DFT results

BiBr3 (bismuth bromide) in No. 12 / HSE06 / computed E_gap: 3.50 eV
KTaF6 (potassium hexafluorotantalate) in No. 148 / r2SCAN / volume per atom: 15.0 A^3/atom
K4Hg2I3Br5 in P1 / r²SCAN+rVV10 / ΔHf: -1.27 eV per atom
ordered Cs0.5Rb0.5I in No. 123 / HSE06 / computed minimum direct band gap: 4.77 eV
ThP2O7 (thorium pyrophosphate) in No. 11 / r²SCAN+rVV10 / D_calc: 4.01 g cm⁻³ / energy relative to competing phases: 30 meV atom⁻¹ / cohesion energy: 6.32 eV per atom [experiment: ThP2O7 (α, cubic, Pa-3): density = 4.06 g/cm³ (powder)]
ZrNiGe in P63mc / PBE / ΔHf: -0.77 eV per atom
WCl3 (tungsten(III) chloride) in No. 12 / r²SCAN+U+rVV10 / maximum magnetic moment on an individual atom: 1.89 μ_B / net magnetization: 0.00 T / magnetic energy difference ΔE = E_other − EFM (lowest-energy other order): -43.2 meV per magnetic atom
Pr2ZrTiAs2 in P-4m2 / r2SCAN (remark: 4f moments left out) / maximum magnetic moment on an individual atom: 0.35 μ_B / net magnetization: 0.02 T / abs((N_↑ − N_↓)/(N_↑ + N_↓)) at EF: 0.0 % / magnetic energy difference ΔE = E_other − EFM (lowest-energy other order): 114 meV per magnetic atom
α-PbO2 in Pbcn / r2SCAN / volume per atom: 13.7 A^3/atom [experiment: volume = 13.49 Å³/atom (diffraction)]
Li3TaTe4 in No. 215 / HSE06 / computed E_gap: 2.49 eV
Ca2TcAs2 in No. 72 / r2SCAN / net magnetization: 0.00 μB per atom
Ca6NiZn3 in No. 71 / r2SCAN / net magnetization: 0.00 μB per atom